Computed values

crystal	space group	case	theory	remark	result	experimental value
ZrNbMn2	P4/mmm	-	r2SCAN	-	density of electronic states g(E) within roughly 0.2 eV on either side of the Fermi level 1.098 states/eV per atom; spin polarization around the Fermi energy -32.72 %; highest spin magnetic moment among all atomic sites 2.769 Bohr magnetons	-
Ba7 N2 Sb3	I4/mmm	under an applied pressure of 1.5 GPa	PBEsol	-	atomic volume 32.7 Å^3/atom	-
Al1 Ga1 Y1 Zn2	Pma2	-	PBEsol	-	density of electronic states g(E) within roughly 0.4 eV on either side of the Fermi level 0.249 states/eV per atom	-
CH3N3O2Se	P-1	under an applied pressure of 8 GPa	HSE06+BSE	-	E_B of the lowest-lying direct exciton 2.429 eV; E_X (lowest bright state) 3.687 eV	-
Mo2 Rh3	I4/mmm	-	PET-OMat-S (machine-learned potential)	without LO-TO splitting	ω_max(Γ) 215 1/cm	-
Al1 Te6 Ti3	R-3	-	r2SCAN	-	volumetric mass density 6.056 g cm⁻³; mean NN distance 2.793 Å; a-axis length 6.783 Å; cell length c 19.33 Å; average nearest-neighbor distance at the 6-coordinate Al site 2.807 Å	-
Pb1 Pd5 Sb1	P4/mmm	-	BEEF-vdW	-	density of electronic states g(E) within roughly 0.2 eV on either side of the Fermi level 0.465 states/eV per atom	-
C25H20BrNO3	P1	under an applied pressure of 1.5 GPa	rVV10	-	atomic volume 9.3 Å^3/atom	C25H20BrNO3 (P1) at ambient pressure: volume = 10.47 Å³/atom (123 K, diffraction)
Ca1 Mg1 Si2 Zn1	I-4m2	-	r2SCAN	-	B_0 66 GPa	-
Cr1 Pt6 Sb1	P4/mmm	-	r2SCAN	-	net magnetic moment μ 0.50 Bohr magnetons per atom	-
F6 Sr1 V1	Fm-3m	-	MS-B86bl	-	net magnetic moment μ 0.12 Bohr magnetons per atom	-
Al1 B5 N6	P3m1	biaxial ε_∥ = -2.4%, (10-10) plane	PBEsol	-	atomic volume 6.3 Å^3/atom	-
C10H12N2	Cc	-	rVV10	-	atomic volume 8.6 Å^3/atom	volume = 8.86 Å³/atom (100 K, diffraction)
Cd1 Hg2 Mg1 Se4	P-1	biaxial ε_∥ = -2.4%, (010) plane	PBEsol+D3(BJ)	-	theoretical minimum direct energy gap 1.278 eV	-
Au5 Ni4	C2/m	FM state	r2SCAN	-	theoretical bandgap 0.00 eV	-
As1 B1 Ga1 P1	R3m	-	PET-OMAD-S (machine-learned potential)	-	formation energy 0.01 eV/atom	-
Ta5 W2	R-3m	-	PBEsol	-	minimum optical phonon frequency ω_min at the Γ point (imaginary modes negative) 110.3 1/cm	-
Al1 Ga2 La1 O6	R-3	-	MACE-MPA-0 (machine-learned potential)	-	atomic volume 12.8 Å^3/atom	-
Fe3 N2	R-3c	120° spin structure	LDA	doubtful	atomic volume 8.2 Å^3/atom	-
Au2 Cu1 In2 Ni1	P3m1	-	HSE06	-	theoretical bandgap 0.00 eV	-
Bi2 Ga1 Ti3 Zr3	P-62m	-	r2SCAN	-	a-axis length 7.347 Å; cell length c 3.994 Å; volumetric mass density 8.048 g cm⁻³; mean NN distance 2.759 Å; minimum first-shell coordination distance d_min of Bi 2.924 Å; longest Bi–neighbour distance in the first coordination sphere 3.023 Å	-
C4 Cl3 Co1 Ge1 O4	R3	under an applied pressure of 1 GPa	r²SCAN+rVV10	doubtful	m_h* (harmonic average over directions) 7.391 m_e	-
Cu1 Ge1 P1 Se1	R3m	biaxially strained by +1.5% in the (10-10) plane, cell otherwise fixed	HSE06	-	theoretical bandgap 0.00 eV	-
Bi3 Ga3 In1 P1	Pmm2	-	HSE06	-	density of electronic states g(E) within roughly 0.2 eV on either side of the Fermi level 0.046 states/eV per atom	-
Hf3ZrNi4Ga2Sb2	C2	-1.2% uniaxial strain along [001]	SevenNet-0 (machine-learned potential)	-	atomic volume 18.0 Å^3/atom	-
F9 K3 Mn1 Zn2	P6_3/mmc	-	r2SCAN	-	highest spin magnetic moment among all atomic sites 4.610 Bohr magnetons	-
Au1 Mg1 Zr1	P4/nmm	-	HISS	-	theoretical bandgap 0.00 eV	-
Co1 Ir2 Zr1	P4/mmm	biaxially strained by -3.6% in the (100) plane, cell otherwise fixed	HSE06	-	density of electronic states g(E) within roughly 0.2 eV on either side of the Fermi level 0.431 states/eV per atom; average v_F 6.378 10⁵ m/s; strain energy E_s 80.02 meV/atom; direction-averaged in-plane stress σ_ip (positive for tension) -27.08 GPa	-
Ag3 F7 Ge1	R3m	+1.5% axial strain in the [11-20] direction	r2SCAN	-	theoretical minimum direct energy gap 1.209 eV	-
Li2MgBr4	Cmmm	-	Hartree-Fock	-	theoretical minimum direct energy gap 12.62 eV	-
Ag2 Cu1 Sn1 Te4	Ama2	-	PBEsol	-	density of electronic states g(E) within roughly 0.4 eV on either side of the Fermi level 0.433 states/eV per atom; relative energy vs. I-42m ordering -1.053 meV/atom	-
NaCu2VTe4	P-42m	-	r2SCAN	-	formation energy -0.43 eV/atom	-